{"compound": "Rh-Pt compound RhPt", "space_group": "P4/mmm", "method": "r²SCAN", "computed band gap [eV]": 0.00}
{"compound": "Bi3SbO2S4", "system": "sheet", "method": "r²SCAN", "mean distance to the nearest neighbour [Å]": 2.346, "height between the outermost atoms [Å]": 3.332, "lattice constant a [Å]": 4.181, "lattice constant b [Å]": 10.35, "mean distance from Sb to its 3 nearest neighbours [Å]": 2.121, "mean distance from Bi to its 3 nearest neighbours [Å]": 2.536}
{"compound": "rhombohedral alite (Ca₃O₅Si)", "system": "neutral V_O defect (site 2 of 9), supercell of 27 atoms", "method": "r²SCAN", "computed widest gap near the Fermi level [eV]": 2.767, "computed gap between filled and empty levels [eV]": 2.767}
{"compound": "Sc9Al2InN12", "space_group": "C2/m", "method": "PBE", "hole mass (harmonic mean over directions) [m_e]": 0.576}
{"compound": "Ta₂O₅ (tantalum oxide)", "space_group": "Cmmm", "system": "(110) face, 3.7-Å-thick slab", "method": "RPBE", "remark": "doubtful: it includes the strain energy of another functional's geometry", "surface energy [J/m²]": 0.34}
{"compound": "HfTi5N6", "space_group": "P2/m", "method": "LDA", "density of states within about 0.4 eV of the Fermi level [states/eV per atom]": 0.379}
{"compound": "alpha-LiGaO2", "space_group": "R-3m", "method": "r²SCAN", "lattice constant a [Å]": 2.913, "lattice constant c [Å]": 14.39, "experiment": "a = 2.911, c = 14.466 Å (powder)"}
{"compound": "GeSiTiV", "space_group": "Pmm2", "system": "Ta_Ti defect (next to 4 Ge, 2 Si and 6 Ti), substitution level 1/8", "method": "r²SCAN", "lattice constant a [Å]": 2.914, "lattice constant b [Å]": 8.125, "lattice constant c [Å]": 4.924, "mean distance from the doped site to its 12 nearest neighbours [Å]": 2.798, "change in volume per atom [%]": 0.505}
{"compound": "Sr-Cu-Ga compound SrCu₂Ga", "space_group": "R3̄m", "system": "(112̄0) face, 8.5-Å-thick slab", "method": "r²SCAN", "remark": "doubtful: it includes the strain energy of another functional's geometry", "surface energy [J/m²]": 1.05}
{"compound": "BN", "space_group": "P6̄m2", "system": "ultrathin sheet, 3 monolayers", "method": "rev-vdW-DF2", "cleavage energy [J/m²]": 0.38}
{"compound": "IrWO₅ (iridium tungsten oxide)", "space_group": "Amm2", "system": "(010) face, 5.9-Å-thick slab", "method": "PET-OMat-S (machine-learned potential)", "surface energy [J/m²]": 0.80}
{"compound": "NaFeAs", "space_group": "P4/nmm", "system": "(100) surface, 5.8 Å film", "method": "PBEsol", "remark": "doubtful", "work function [eV]": 3.21, "experiment": "NaFeAs (P4/nmm): work function 2.45 eV (on the (001) face, by laser photoemission, on a cleaved crystal)"}